Tl3SeF (space group P21/m), (100) surface, 15.2 Å film; LAK; E_vac − E_CBM: 2.99 eV
monoclinic Na₃BiO₄ (space group P2/c, monoclinic); DFT (PBEsol); mean atomic volume: 13.1 A^3/atom [expt.: volume = 13.08 Å³/atom (diffraction)]
cubic Nb₃Zn (space group Pm3̄n, cubic), neutral Zn vacancy defect (VZn), periodic cell with 32 atoms; HSE06 hybrid DFT; mean density of states in a window of roughly ±0.4 eV centred on EF: 0.985 states/eV per atom
tetragonal LaTaGe (space group P4/nmm, tetragonal), (100) surface plane, film thickness 10.1 Å; BEEF-vdW; mean density of states in a window of roughly ±0.2 eV centred on EF: 1.087 states/eV per atom
rhombohedral AgIn₄SbSe₈ (space group R3m, rhombohedral), neutral Se vacancy defect (VSe) (next to 1 Ag and 3 In), relative to the pure elements, supercell of 28 atoms; HSE06 hybrid DFT (remark: doubtful: it includes the strain energy of another functional's geometry); formation enthalpy: 2.65 eV
monoclinic InGa₂Al₂BAs₆ (space group Cm, monoclinic); PET-OMAD-S (machine-learned potential); mean atomic volume: 22.0 A^3/atom
ZnIr2Te4 (space group I41/amd), Ga substituting for Zn, 1 in 4; OFR2 (remark: doubtful: it includes the strain energy of another functional's geometry); substitution energy E_sub: 0.62 eV
rhombohedral Ca₂NBr (space group R3̄m, rhombohedral), neutral Ca vacancy defect (VCa), relative to the pure elements, supercell of 28 atoms; PET-OMat-S (machine-learned potential); formation enthalpy: 4.92 eV
rhombohedral CuAlF₆ (space group R3̄, rhombohedral), neutral interstitial H atom (Hᵢ), relative to the pure elements, supercell of 32 atoms; r2SCAN+D3(BJ) (remark: doubtful: it includes the strain energy of another functional's geometry); formation enthalpy: -1.63 eV
orthorhombic Mg₅ZnGa₆ (space group Immm, orthorhombic), (001) surface plane, film thickness 12.7 Å; DFT (PBEsol) (remark: doubtful); vacuum work function: 3.85 eV
Cu2P (space group Fm-3m); DFT (PBEsol); lowest optical phonon frequency at Γ (imaginary shown as negative): 159.0 cm^-1
Fe4Co6AlGa (space group C2/m); DFT (PBEsol); net spin moment: 1.58 μ_B/atom
Fe₃Ga, (101̄0)-oriented slab, ca. 13 Å thick, outermost iron exchanged for cobalt; DFT (PBEsol); vacuum work function: 4.81 eV
rhombohedral ZnPbF₆ (space group R3̄, rhombohedral), (112̄0) surface plane, film thickness 13.1 Å; HISS+SOC; E_vac − E_CBM: 6.59 eV
TiPdNiSn (space group F-43m), (110) surface, 8.8 Å film; r2SCAN+rVV10; vacuum work function: 4.51 eV
trigonal ordered CdSe₀.₅Te₀.₅ (space group P3m1, trigonal), neutral Cd vacancy defect (VCd) (next to 1 Se and 3 Te), periodic cell with 36 atoms; HSE06 hybrid DFT (remark: doubtful: the run may have ended in a false, metastable or unconverged electronic or spin state); calculated largest spacing between adjacent energy levels near the Fermi level: 1.064 eV; calculated E_LUMO − E_HOMO: 0.000 eV
monoclinic AsSeBr (space group P2₁/m, monoclinic); HSE06+D3; mean atomic volume: 27.2 A^3/atom
V8Cr (space group I4/mmm); SevenNet-l3i5 (machine-learned potential) (remark: without LO-TO splitting); highest-frequency Γ mode without LO–TO splitting: 225 cm^-1
orthorhombic CoRh₇Al₈ (space group Cmmm, orthorhombic), mid pair; MACE-MPA-0 (machine-learned potential); E_int of the pair (< 0 for attraction): 0.000 eV
Ca₂VO₄, (010)-oriented slab, slab thickness of about 14 Å, indexed in the ordered cell, Ca atoms nearest the surface replaced with Pb; r2SCAN meta-GGA; E_vac − E_CBM: 3.78 eV
Ca4AlGa3O10 (space group C2); MACE-MPA-0+D3(BJ) (machine-learned potential); G_Hill: 67.89 GPa; E_VRH: 175.0 GPa; frequency of the highest optical mode at Γ in the computed cell: 726.0 cm^-1; excess enthalpy over a mechanical mixture of Ima2 Ca₂Ga₂O₅ and Ima2 Ca₂Al₂O₅: -7.267 meV per atom; VRH Poisson's ratio: 0.289; longitudinal sound speed in the polycrystalline material: 7.300 km/s
L12 Ni₃Sn (space group Pm3̄m, cubic), vanadium-for-Ni substitution, 1 out of 24; AM05; mean density of states in a window of roughly ±0.4 eV centred on EF: 0.764 states/eV per atom; spin polarisation near the Fermi level: 2.50 %; net magnetic moment of the simulation cell (spin only): 2.191 μ_B; maximum local spin moment: 1.021 μ_B
MgLa₂P₂, (100)-oriented slab, slab thickness of about 12 Å, indexed in the ordered cell, La atoms nearest the surface replaced with Y; DFT (PBEsol); mean NN distance: 2.667 Å; thickness d from the bottommost to the topmost atom: 9.519 Å; substituent–host NN distance in the slab: 2.728 Å
Co₂Pt₂NiAl, (110)-oriented slab, ca. 8 Å thick, outermost aluminum exchanged for titanium; DFT (PBEsol); mean NN distance: 2.445 Å; thickness d from the bottommost to the topmost atom: 6.218 Å; substituent–host NN distance in the slab: 2.397 Å
CdSiN2 (space group Pna21), (010) surface, 6.7 Å film; DFT (PBEsol); E_vac − E_CBM: 4.24 eV
rhombohedral KClF₂ (space group R3̄m, rhombohedral), (112̄0) surface plane, film thickness 10.8 Å; SCAN+rVV10 (remark: doubtful: it includes the strain energy of another functional's geometry); surface energy per unit area: 0.22 J/m2
monoclinic KMgAgS₂ (space group P2/c, monoclinic), neutral interstitial Xe atom (Xeᵢ), periodic cell with 40 atoms; HSE06 hybrid DFT; largest displacement magnitude among host-lattice atoms: 3.062 Å
monoclinic TaW₅ (space group C2/m, monoclinic); EAM (force field); lowest optical phonon frequency at Γ (imaginary shown as negative): 121.0 cm^-1
InGa6P3Sb4 (space group Cm), neutral Ga-on-P antisite (site 1 of 3), 42-atom cell, from the pure elements; r2SCAN+SOC (remark: doubtful: it includes the strain energy of another functional's geometry); formation enthalpy: 1.31 eV
orthorhombic perovskite LaGaO₃, Co-for-Ga substitution (CoGa), 1 out of 8; HSE06 hybrid DFT (remark: doubtful: the run may have ended in a false, metastable or unconverged electronic or spin state); calculated largest spacing between adjacent energy levels near the Fermi level: 2.934 eV [expt.: undoped LaGaO3 (Pnma): band gap = 4.4 eV]
tetragonal Sr₂AlO₄ (space group I4/mmm, tetragonal), (001) surface plane, film thickness 12.4 Å; BLYP; mean density of states in a window of roughly ±0.2 eV centred on EF: 1.079 states/eV per atom
CoNi2InSb (space group P-6m2); DFT (PBEsol); mean atomic volume: 15.1 A^3/atom